Ga3 N7 P1 Sc5 (space group P3m1), lattice parameters set to Ga₃Al₅N₇P values | HSE | calculated smallest direct gap: 0.919 eV
orthorhombic copper germanate, applied [001]–[100] shear of +3% | HSE06+D3(BJ) | magnetic moment: 0.20 μB/atom
Ba4 O12 Ti1 Zr3 (space group P4/mmm), pressure: 4 GPa | r2SCAN+rVV10 (remark: doubtful) | hole mass (harmonic mean over directions): 1.440 m_e
Pb2 S1 Sn1 Te2 (space group C2/c) | HSE | energy relative to the Imm2 order: 1.889 meV/atom
C₇H₇IO₄ (space group P1̄) | HSE06+BSE | binding energy of the lowest direct exciton: 1.225 eV | energy of the lowest bright exciton: 2.248 eV
Ge1 Pd1 Ti1 (space group Pnma), +0.5% [001] uniaxial strain | r²SCAN (remark: doubtful: the average over energy may be far from the value at the Fermi level itself, and can even change the other way) | density of states within about 0.4 eV of the Fermi level: 0.418 states/eV per atom
Ba2HfS4 (space group Pbam) | r²SCAN | electron effective mass: 0.54 m_e
Co8 Pt1 (space group I4/mmm), +0.5% [110] uniaxial strain | MEAM (force field) | energy relative to the unstrained cell: 0.154 meV/atom | uniaxial stress, positive in tension: 0.820 GPa
Ge1 In1 Na1 S4 (space group I4̄) | GGA-PBEsol | electron effective mass: 0.36 m_e
Ca1 Cu3 O4 (space group Cmmm), -1.5% [010] uniaxial strain | GGA-PBEsol | magnetic moment: 0.03 μB/atom
Al2 C1 Ga1 (space group R3̄m) | r²SCAN | formation energy: -0.05 eV/atom
tetragonal pentamolybdenum trisilicide (space group I4/mcm), +1.5% [110] uniaxial strain | GGA-PBEsol | volume: 14.2 Å³/atom [experiment: unstrained Mo5Si3 (I4/mcm): volume 14.17 Å³/atom (diffraction)]